Se [P3121] by HSE06@PBE -> calculated widest gap near the Fermi level 0.815 eV, calculated gap between filled and empty levels 0.815 eV [measured: band gap = 1.85 eV]